| Crystal | Symmetry | System | Theory | Cell volume per atom [Å³ per atom] | experimental value |
|---|---|---|---|---|---|
| HfMn$_{2}$Ga$_{5}$ | I4/mmm, No. 139 | no spin | DFT (r2SCAN) | 14.5 | - |
| MgIn$_{2}$GeN$_{4}$ | I$\bar{4}$, No. 82 | - | DFT (r2SCAN) | 13.5 | - |
| ScNiSi | Pnma, No. 62 | - | DFT (r2SCAN) | 14.7 | volume = 14.81 Å³/atom (diffraction) |
| ReMn$_{2}$B | Cmcm, No. 63 | - | DFT (r2SCAN) | 11.0 | - |
| Na2SiP2 | Ibam | - | r²SCAN+rVV10 | 21.4 | - |
| IrGe | Pnma, No. 62 | - | DFT (PBEsol) | 15.4 | volume = 15.37 Å³/atom (diffraction) |
| Zr$_{4}$Ti$_{3}$ | P$\bar{6}$, No. 174 | - | DFT (r2SCAN) | 20.9 | - |
| LaTh2Si6 | P6/mmm | - | DFT (r2SCAN) | 20.8 | - |
| NaAg4F5 | I4/m | - | DFT (r2SCAN) | 13.7 | - |
| orthorhombic perovskite SmFeO$_{3}$ | - | - | hybrid DFT (HSE06) | 11.6 | volume = 11.64 Å³/atom (296 K, diffraction) |
| KV$_{3}$Se$_{3}$ | P2$_{1}$/m, No. 11 | - | DFT (r2SCAN) | 22.8 | - |
| α-ThSi2-type LaGe$_{2}$ | - | - | DFT (r2SCAN) | 24.1 | - |